DFT results

Within DFT-PBEsol, the Cd-Rh-Pd-Zn compound CdRhPdZn in F-43m (remark: without LO-TO splitting) is found to have a highest phonon wavenumber at q = 0 (without LO–TO splitting) of 205 cm-1.

Within hybrid DFT (HSE06), VPt5 in P4/mmm (remark: without LO-TO splitting) is found to have a highest phonon wavenumber at q = 0 (without LO–TO splitting) of 288 cm-1.

Hg3SnSeTe3 in R3m was studied in PET-OMAD-S (machine-learned potential) (remark: without LO-TO splitting), where its highest phonon wavenumber at q = 0 (without LO–TO splitting) equals 140 cm-1.

Ca2SnO4 (calcium orthostannate) in Pbam (+3% biaxial strain parallel to (001)) was studied in DFT-PBEsol (remark: without LO-TO splitting), where its highest phonon wavenumber at q = 0 (without LO–TO splitting) equals 570 cm-1.

the Hf-Pt compound HfPt4 in I4/m was studied in SevenNet-l3i5 (machine-learned potential) (remark: without LO-TO splitting), where its highest phonon wavenumber at q = 0 (without LO–TO splitting) equals 153 cm-1.

Ga3InP2Sb2 in Pm (under uniaxial strain of -4.5% in the [100] direction) was studied in hybrid DFT (HSE06) (remark: without LO-TO splitting), where its highest phonon wavenumber at q = 0 (without LO–TO splitting) equals 363 cm-1.

Within DFT-PBEsol, MgCdCs2I2Br4 in I4/mmm (remark: without LO-TO splitting) is found to have a highest phonon wavenumber at q = 0 (without LO–TO splitting) of 222 cm-1.

Within DFT-PBEsol, Cd5OSe4 in I-4m2 (remark: without LO-TO splitting) is found to have a highest phonon wavenumber at q = 0 (without LO–TO splitting) of 340 cm-1.

the Ti-W-Al compound TiW2Al2 in P4/mbm was studied in MACE-MPA-0 (machine-learned potential) (remark: without LO-TO splitting), where its highest phonon wavenumber at q = 0 (without LO–TO splitting) equals 497 cm-1.

Within EAM (force field), B19 TiPt in Pmma (+1% biaxial strain in the (001) plane) (remark: without LO-TO splitting) is found to have a highest phonon wavenumber at q = 0 (without LO–TO splitting) of 246 cm-1.

the Pt-Co-Al compound Pt2CoAl3 in P4/mmm (under uniaxial strain of +0.75% in the [110] direction) was studied in PET-OMAD-S (machine-learned potential) (remark: without LO-TO splitting), where its highest phonon wavenumber at q = 0 (without LO–TO splitting) equals 345 cm-1.

α-lithia (under uniaxial strain of +3% in the [001] direction) was studied in r2SCAN+D4 (remark: without LO-TO splitting), where its highest phonon wavenumber at q = 0 (without LO–TO splitting) equals 552 cm-1. Experimentally, unstrained Li2O (antifluorite, Fm-3m) has a highest zone-centre phonon of 520 cm⁻¹ (powder, Raman spectroscopy).

Cd4SSe3 in Pm (+1.6% biaxial strain parallel to (001)) was studied in PET-OMat-S (machine-learned potential) (remark: without LO-TO splitting), where its highest phonon wavenumber at q = 0 (without LO–TO splitting) equals 239 cm-1.

lanthanum tantalum arsenide (LaTaAs) in P4/nmm was studied in HSEsol (remark: without LO-TO splitting), where its highest phonon wavenumber at q = 0 (without LO–TO splitting) equals 224 cm-1.

the Mg-Ag-Zn compound Mg6AgZn in I4/mmm was studied in PET-OMat-S (machine-learned potential) (remark: without LO-TO splitting), where its highest phonon wavenumber at q = 0 (without LO–TO splitting) equals 233 cm-1.

Within DFT-PBEsol, Hf2CS in R3m (remark: without LO-TO splitting) is found to have a highest phonon wavenumber at q = 0 (without LO–TO splitting) of 604 cm-1.

Within SevenNet-l3i5 (machine-learned potential), Cr3Al in Fm-3m (on the lattice of Co3Al) (remark: without LO-TO splitting) is found to have a highest phonon wavenumber at q = 0 (without LO–TO splitting) of 377 cm-1.

lithium copper scandium selenide (LiCuSc2Se4) in I-42m (under +1.8% shear between [100] and [001]) was studied in DFT (r2SCAN) (remark: without LO-TO splitting), where its highest phonon wavenumber at q = 0 (without LO–TO splitting) equals 317 cm-1.

Within SevenNet-l3i5 (machine-learned potential), Nb4CN in P-3m1 (remark: without LO-TO splitting) is found to have a highest phonon wavenumber at q = 0 (without LO–TO splitting) of 601 cm-1.

Mo2SrSi2C in P4/mmm (under +2.4% shear between [100] and [001]) was studied in DFT-PBEsol (remark: without LO-TO splitting), where its highest phonon wavenumber at q = 0 (without LO–TO splitting) equals 574 cm-1.

AlNb4SiC2 in P-6m2 was studied in MACE-MPA-0 (machine-learned potential) (remark: without LO-TO splitting), where its highest phonon wavenumber at q = 0 (without LO–TO splitting) equals 509 cm-1.

Within DFT-PBEsol, the Hf-Cu-Zn compound Hf4CuZn in P4/mmm (remark: without LO-TO splitting) is found to have a highest phonon wavenumber at q = 0 (without LO–TO splitting) of 173 cm-1.

Within DFT (r2SCAN), strontium lead selenide (SrPb5Se6) in C2/m (remark: without LO-TO splitting) is found to have a highest phonon wavenumber at q = 0 (without LO–TO splitting) of 145 cm-1.

Within DFT-PBEsol, HfO2 (hafnium dioxide) in P4_2/nmc (ε = +2% along [110], all other strain components zero) (remark: without LO-TO splitting) is found to have a highest phonon wavenumber at q = 0 (without LO–TO splitting) of 643 cm-1. As measured, unstrained HfO2 (P21/c) has a highest zone-centre phonon of 773 cm⁻¹ (Raman scattering).

Ba5SrO2Se4 in C2/m was studied in SevenNet-l3i5 (machine-learned potential) (remark: without LO-TO splitting), where its highest phonon wavenumber at q = 0 (without LO–TO splitting) equals 272 cm-1.

the Mg-La-Sn compound Mg2La3Sn in Cmmm was studied in DFT-PBEsol (remark: without LO-TO splitting), where its highest phonon wavenumber at q = 0 (without LO–TO splitting) equals 198 cm-1.

CdNa2SiSe2Te2 in C2 was studied in DFT-PBEsol (remark: without LO-TO splitting), where its highest phonon wavenumber at q = 0 (without LO–TO splitting) equals 431 cm-1.

Cd2SSe in I4_1/amd was studied in DFT-PBEsol (remark: without LO-TO splitting), where its highest phonon wavenumber at q = 0 (without LO–TO splitting) equals 240 cm-1.

the Ti-Ru compound Ti3Ru in Immm (+2% biaxial strain parallel to (001)) was studied in DFT-PBEsol (remark: without LO-TO splitting), where its highest phonon wavenumber at q = 0 (without LO–TO splitting) equals 269 cm-1.

Within DFT-PBEsol, Ge4SSeTe2 in R3m (at 3 GPa) (remark: without LO-TO splitting) is found to have a highest phonon wavenumber at q = 0 (without LO–TO splitting) of 230 cm-1.

Within hybrid DFT (HSE06), Zn2Cd4Se2Te3S in P1 (-1% biaxial strain parallel to (100)) (remark: without LO-TO splitting) is found to have a highest phonon wavenumber at q = 0 (without LO–TO splitting) of 282 cm-1.

Within DFT (r2SCAN), the Pt-Au-Cu compound Pt3Au2Cu in P-3m1 (under uniaxial strain of -1% in the [1-100] direction) (remark: without LO-TO splitting) is found to have a highest phonon wavenumber at q = 0 (without LO–TO splitting) of 240 cm-1.